Calculated properties

crystal	symmetry	case	theory	remark	result	lab value
Zn3IrLa4	P4/mmm	-	PBEsol	-	cell volume per atom 24.3 Å3/atom	-
La2NiGa	R3m	-	SCAN+rVV10	-	calculated band gap 0.00 eV	-
AlTlBeSe4	I-4	-	BEEF-vdW	-	Debye temperature from elastic wave velocities 229.4 K	-
SrTiO3	R-3	+3% biaxial strain in the (10-10) plane	TASK	-	calculated band gap 4.44 eV	unstrained SrTiO3 (Pm-3m): band gap = 3.2 eV (298 K)
CrV3	Fm-3m	with the lattice vectors of V3Mo	r2SCAN	doubtful	magnetic moment per atom 0.37 μB/atom	-
Ti3HfP4	Pm-3m	-	r2SCAN	-	cell volume per atom 16.2 Å3/atom	-
CrB4	Immm	+0.8% uniaxial strain parallel to [100]	r2SCAN	-	distance from boron to the furthest atom in its first coordination sphere 1.857 angstrom; average lateral strain -0.112 %	-
Au2HgSiSe4	I-42m	-	PET-OMat-S (machine-learned potential)	-	heat of formation -0.14 eV atom⁻¹	-
MnP	Cmcm	-	TM	doubtful: the cell isn't fully relaxed	heat of formation -0.31 eV atom⁻¹	MnP (Pnma): formation enthalpy = -113 kJ/mol
LiF3	R-3m	-	rSCAN	-	calculated minimum vertical band gap 2.751 eV	-
OII-HfO2	-	-	r2SCAN	-	calculated minimum vertical band gap 3.975 eV	HfO2 (monoclinic, P21/c): smallest direct gap = 5.61 eV (powder, 300 K, diffuse reflectance)
InAlSSe2	Cc	-	r2SCAN	-	crystallographic density Dx 4.098 g/cm^3; average nearest-neighbor distance ⟨dNN⟩ 2.328 angstrom; a-axis lattice constant 12.03 angstrom; lattice constant b 6.893 angstrom; lattice constant c 7.576 angstrom; angle between the a and c axes of the conventional cell 121.1 deg	-